Simulation summary

Fe₂Na₃O₆Sb in C2/m, #12 / r²SCAN+U / net magnetization 0.0 μ_B/atom
FeO₆RhSr₂ in R3̄, #148 / r²SCAN+U / net magnetization 0.7 μ_B/atom
CrO₈VY₂ in F222, #22 / r²SCAN+U / net magnetization 0.1 μ_B/atom
CrSiF6 in P-1 / r²SCAN+U / net magnetization 0.5 μ_B/atom
FeLa₃O₇ in Cmcm, #63 / r²SCAN+U / net magnetization 0.3 μ_B/atom
PuSbTe in P4/nmm, #129 / r²SCAN+rVV10 / net magnetization 0.0 μ_B/atom
Bi₂Fe₂O₇ in Fd3̄m, #227 / r²SCAN+U / net magnetization 0.7 μ_B/atom
A-site-ordered perovskite BaCo₂LaO₆ / DFT-r2SCAN / net magnetization 0.5 μ_B/atom [experimental value: saturation moment per atom 0.3 μB (5 K, SQUID magnetometry)]
NaFe(SO4)F in C2/c / r²SCAN+U / net magnetization 0.0 μ_B/atom
Cr₃FeO₈Zn₂ in R3̄m, #166 / r²SCAN+U / net magnetization 0.0 μ_B/atom
B₂MnO₆Sr in R3̄, #148 / r²SCAN+U / net magnetization 0.0 μ_B/atom
rock salt CeO / DFT-r2SCAN / net magnetization 0.0 μ_B/atom
As₂CaFe₂ in I4/mmm, #139 / DFT-r2SCAN / net magnetization 0.0 μ_B/atom
AuCr₂Se₄ in Fd3̄m, #227 / DFT-r2SCAN / net magnetization 0.8 μ_B/atom
FeSO3 in R-3 / r²SCAN+U / net magnetization 0.0 μ_B/atom
EuGeLi₂S₄ in I4̄2m, #121 / DFT-r2SCAN / net magnetization 0.0 μ_B/atom
MnO₈Sb₂Sn in Cmmm, #65 / r²SCAN+U / net magnetization 0.0 μ_B/atom
Au₄V in I4/m, #87 / DFT-r2SCAN / net magnetization 0.0 μ_B/atom [experimental value: saturation moment per atom 0.184 μB (Ni4Mo type)]
Mg₂O₃V in Immm, #71 / r²SCAN+U / net magnetization 0.0 μ_B/atom
AgCr₃O₈ in C2/m, #12 / r²SCAN+U / net magnetization 0.0 μ_B/atom
Ge₂MoO₆ in C2/c, #15 / r²SCAN+U / net magnetization 0.2 μ_B/atom
CrTiSbO6 in P42nm / r²SCAN+U / net magnetization 0.0 μ_B/atom
Co₂N₄Sr₅ in P4/ncc, #130 / DFT-r2SCAN / net magnetization 0.0 μ_B/atom
Ruddlesden-Popper F₇K₃Mn₂ / r²SCAN+U / net magnetization 0.0 μ_B/atom
CoCuF₄ in Cmmm, #65 / r²SCAN+U / net magnetization 0.3 μ_B/atom
Mg₂MnO₄ in Cmmm, #65 / r²SCAN+U / net magnetization 0.0 μ_B/atom
F₅MoSn in C2/c, #15 / r²SCAN+U / net magnetization 0.0 μ_B/atom
O₁₉Ru₄Sr₇ in C2/m, #12 / DFT-r2SCAN / net magnetization 0.0 μ_B/atom
CrF₃ in R3̄c, #167 / r²SCAN+U / net magnetization 0.0 μ_B/atom
Co₃O₁₄P₄Sr in P2₁/c, #14 / r²SCAN+U / net magnetization 0.0 μ_B/atom
La₃Rh₂ in R3̄, #148 / DFT-r2SCAN / net magnetization 0.0 μ_B/atom
Cr₂F₇In₂ in Cmmm, #65 / r²SCAN+U+rVV10 / net magnetization 0.0 μ_B/atom